Simulation summary

CoIrSi4 (R-3m), at 1.5 GPa by WC -> electronic DOS in a window of about ±0.2 eV centered on the Fermi energy 0.336 states/eV per atom
MoS4Ti (P-6m2) by GFN1-xTB (tight binding) (remark: doubtful: it relaxed to a cell whose proportions differ from the given one's by over 8%) -> bulk elastic modulus 54 GPa
CuIn4 (I4/mmm) by r2SCAN -> electronic DOS in a window of about ±0.2 eV centered on the Fermi energy 0.368 states/eV per atom
Al2CoNi2Ti (P3m1), (0001)-plane biaxial strain: +3%, cell clamped out of plane by WC -> electronic DOS in a window of about ±0.2 eV centered on the Fermi energy 0.829 states/eV per atom, strain energy 27.35 meV atom⁻¹, average of the two in-plane principal stresses (tension taken as positive) 11.59 GPa
C2N4NbTa5 (Cm), +3% strain applied along the [001] axis by PET-OMat-S (machine-learned potential) -> atomic volume 11.9 A^3/atom
cubic O3SnSr (Pm-3m) by r2SCAN -> atomic volume 13.4 A^3/atom; vs measured: O3SnSr (Pnma): volume 13.13 Å³/atom (diffraction)
dhcp Al by PBEsol (remark: without LO-TO splitting) -> maximum zone-center phonon frequency (no LO-TO splitting) 322 cm⁻¹
Fe3NiP4 (Pm) by PBEsol -> electronic DOS in a window of about ±0.2 eV centered on the Fermi energy 0.383 states/eV per atom
S5Se3W2Zr2 (P3m1) by GFN1-xTB (tight binding) (remark: doubtful: it relaxed to a cell whose proportions differ from the given one's by over 8%; without LO-TO splitting) -> maximum zone-center phonon frequency (no LO-TO splitting) 377 cm⁻¹
Cs2F6Pd (Fm-3m), lattice fixed to that of Rb2PdF6 by PBEsol -> electron effective mass 2.47 m_e
NiP4Pb3 (I-42m), at 4 GPa by WC -> atomic volume 23.9 A^3/atom
Fe3PdPt3 (R3) by PET-OMat-S (machine-learned potential) -> formation energy per atom -0.14 eV per atom
CdMgSSe (P3m1), biaxial ε∥ = -2.4%, (10-10) plane by PET-OMAD-S (machine-learned potential) -> atomic volume 24.8 A^3/atom
Mo2STe3, nanosheet, +2.4% in-plane biaxial strain by Stillinger-Weber (force field) -> minimum optical phonon frequency ω_min at the Γ point (imaginary modes negative) 91.85 cm⁻¹
CaPbSe2 (P4/mmm) by revPBE -> atomic volume 29.2 A^3/atom
Cd2Se4TeZn3 (Imm2), biaxial ε∥ = -3%, (001) plane by PBE -> strain energy 9.517 meV atom⁻¹, average of the two in-plane principal stresses (tension taken as positive) -1.845 GPa
Mn3Pt (Pm-3m) by PBE (remark: not the ground state; doubtful) -> magnetic moment 0.57 μ_B/atom
Na9Ga4 (Cmcm), +1% biaxial strain in the (001) plane by PBEsol -> atomic volume 26.3 A^3/atom
Ti4PdNi3Si4 (Pm) by MACE-MPA-0 (machine-learned potential) -> bulk elastic modulus 161 GPa
FeNiPt2 (P4/mmm) by PBE -> atomic volume 13.7 A^3/atom
MgScCH (P4/mmm) by rSCAN (remark: doubtful: it includes the strain energy of another functional's geometry) -> formation energy per atom -0.44 eV per atom
Ag3Ta (Pm-3m), +1.5% strain applied along the [111] axis by PET-OMat-S (machine-learned potential) -> atomic volume 18.3 A^3/atom
BrF3 (Cmc2_1) by HSE06@PBE -> theoretical bandgap 3.92 eV
GeNdSi (Imma), biaxial ε∥ = -3%, (001) plane by PET-OMat-S (machine-learned potential) (remark: doubtful: it relaxed to a cell whose proportions differ from the given one's by over 8%) -> atomic volume 21.5 A^3/atom
Pb3P2As4I4 (P3m1) by PBEsol (remark: doubtful: the average over energy may be far from the value at the Fermi level itself, and can even change the other way) -> electronic DOS in a window of about ±0.4 eV centered on the Fermi energy 0.603 states/eV per atom
Al3Ni2 (P-3m1), lattice fixed to that of Pt2Al3 by PBE (remark: without LO-TO splitting) -> maximum zone-center phonon frequency (no LO-TO splitting) 267 cm⁻¹
hexagonal BN, +1.12% shear, axes [11-20] and [1-100] by rev-vdW-DF2 -> theoretical minimum vertical band gap 3.521 eV; vs measured: BN (hexagonal (layered), P63/mmc): smallest direct gap 6.42 eV (film, 300 K, photocurrent excitation spectroscopy)
SSe3Sn4 (Pm), at 6 GPa by optB88-vdW -> theoretical bandgap 0.56 eV; vs measured: SSe3Sn4 (alloy, Pnma) at ambient pressure: band gap 0.94 eV (300 K)
Al2As2InP (Imm2), lattice fixed to that of GaAl2PAs2 by HSE06@PBE -> theoretical bandgap 2.11 eV
Ba2O6PbTi (Amm2), biaxial ε∥ = +0.75%, (001) plane by r2SCAN -> maximum first-shell Ti–neighbour separation r_max 1.942 Å, strain perpendicular to the (001) plane -0.540 %
AlAsO4 (P3121) by PBE+D3(BJ) -> theoretical minimum vertical band gap 3.783 eV
B4Cr4FeMn (P4/m), +0.75% strain applied along the [001] axis by PBEsol -> electronic DOS in a window of about ±0.2 eV centered on the Fermi energy 0.781 states/eV per atom, spin polarization ratio near the Fermi energy 4.56 %, maximum spin magnetic moment on a single atom 1.446 Bohr magnetons, strain energy 0.545 meV atom⁻¹, uniaxial stress (tension positive) 2.599 GPa